DFT results

CoRh2Ni3Al6 (Pmm2) was studied in AM05, where its energy of formation equals -0.8 eV per atom. Measurements on Al (Fm-3m) at ambient pressure find a volume of 16.41 Å³/atom (diffraction). Within PET-MAD-S 1.6 (machine-learned potential), Al (Fm-3m) (at 8 GPa) is found to have a volume of 15 Å³ per atom. Within PET-OMAD-S (machine-learned potential), HfTa2Si6 (C222) (remark: without LO-TO splitting) is found to have a top optical phonon of 384 cm⁻¹. Within PET-OMat-S (machine-learned potential), Sc3In2AlN6 (C2/m) (-1.5% biaxial strain in the (001) plane) is found to have a volume of 11 Å³ per atom.